First-principles data

compound, symmetry, method, remark, result, experiment
Rb2ScSbSe4, R-3m, G0W0 with spin-orbit coupling, -, computed bandgap 1.67 eV, -
tetragonal Rh₂CuO₄, -, r²SCAN+U, -, magnetic polarization J 0.15 T; magnitude of the spin polarization at the Fermi level 93 %, -
monoclinic copper niobium oxide Cu₃NbO₄, C2/c, r2SCAN meta-GGA, -, formation energy -1.51 eV atom⁻¹, -
Mg2MoSe3, P-1, r²SCAN+rVV10, -, V/N 20.4 Å^3/atom, -
tetragonal manganese aluminum germanide Mn₂AlGe₂, P4/mmm, r2SCAN meta-GGA, -, computed bandgap 0.00 eV, -
orthorhombic ruthenium iridium oxide Ru₂IrO₇, P2₁2₁2, r²SCAN+rVV10, -, mass per unit volume 8.06 g/cm3; formation energy ΔEcp relative to the most competing phases 1 meV per atom; atomization energy per atom 5.15 eV atom⁻¹; DOS at EF 0.36 per eV per atom, -
trigonal CoSiTe₄, P-3m1, r²SCAN+rVV10, -, computed bandgap 0.00 eV, -
rhombohedral potassium hafnium titanium telluride K₄HfTi₃Te₈, R-3m, r2SCAN meta-GGA, the magnetic order is undecided, max. atomic moment 1.16 μ_B; magnetic polarization J 0.09 T; magnitude of the spin polarization at the Fermi level 100 %; energy of the lowest non-ferromagnetic order relative to the ferromagnetic state 0.0 meV per magnetic atom, -
monoclinic barium yttrium copper oxide BaYCuO₃, P2₁/m, r2SCAN meta-GGA, -, computed bandgap 2.26 eV, -
cubic lithium chromium oxide LiCrO₂, Fd-3m, r²SCAN+U, -, max. atomic moment 2.41 μ_B; magnetic polarization J 0.00 T; energy of the lowest non-ferromagnetic order relative to the ferromagnetic state -45 meV per magnetic atom, "LiCrO2 (R-3m): ordered moment 2.68 μB (for Cr, give or take 0.13)"
tetragonal calcium iron oxide CaFe₃O₄, I-42m, HSE06 hybrid DFT, -, computed bandgap 2.16 eV, -
VMo3N4, P63mc, r2SCAN meta-GGA, -, magnetic moment per atom 0.04 μ_B/atom, -
Cu2ZnMnIn2O6, Pm, r²SCAN+U, -, bulk modulus K 137 GPa, -
tetragonal chromium germanide Cr₅Ge, P4/mmm, r2SCAN meta-GGA, -, mass per unit volume 7.01 g/cm3; formation energy ΔEcp relative to the most competing phases 88 meV per atom; atomization energy per atom 3.47 eV atom⁻¹; DOS at EF 0.55 per eV per atom, -
rhombohedral aluminum tungsten oxide Al₆WO₁₂, R-3, HSE06 hybrid DFT, -, computed minimum direct band gap 4.51 eV; mass per unit volume 5.31 g/cm3; formation energy ΔEcp relative to the most competing phases 40 meV per atom, -
monoclinic AlScSiO₅, P2₁/c, r2SCAN meta-GGA, -, V/N 11.3 Å^3/atom, -